Compound & Space group & Method & V/N [Å³ per atom] & lab value \\
\hline
Y$_{2}$CuSb$_{4}$ & P4/nmm, no. 129 & r²SCAN+rVV10 & 24.6 & - \\
ScRh$_{2}$Cd & Fm$\bar{3}$m, no. 225 & DFT-r2SCAN & 16.3 & - \\
SrAgAs & P6$_{3}$/mmc, no. 194 & DFT-r2SCAN & 24.9 & volume 24.55 Å³/atom (diffraction) \\
Co$_{3}$Pd$_{5}$ & P4/mmm, no. 123 & DFT-r2SCAN & 13.6 & - \\